{"compound": "hafnium nitride", "space_group": "#194", "system": "no spin", "experiment": "HfN (Fm-3m): volume 11.53 Å³/atom (diffraction)", "method": "r2SCAN", "mean atomic volume [Å^3/atom]": 11.6}